Formula	Space group	Case	experiment	Method	Volume [Å³ per atom]
NaV2O4	Cmcm	no spin	NaV2O4 (C2/c): volume 11.58 Å³/atom (293 K, diffraction)	r²SCAN	9.6
orthorhombic KIr$_4$As$_2$	Cmmm, orthorhombic	-	-	r²SCAN	19.6
rhombohedral Ni$_3$Sn$_2$S$_2$	R$\bar{3}$m, rhombohedral	-	volume 16.25 Å³/atom (diffraction)	GGA-PBE	16.9
orthorhombic Rb$_2$NiO$_3$	Cmcm, orthorhombic	-	-	r2SCAN+rVV10	19.0
rhombohedral AgBa$_2$BiO$_6$	R$\bar{3}$, rhombohedral	-	-	GGA-PBE	15.5
triclinic Mn$_2$Fe$_6$O$_{11}$	P1, triclinic	-	-	r2SCAN+U	10.8
PdRhS2I2	C2/m	-	-	r2SCAN+rVV10	24.6
CoPtO3	Cmmm	-	-	r2SCAN+U	11.0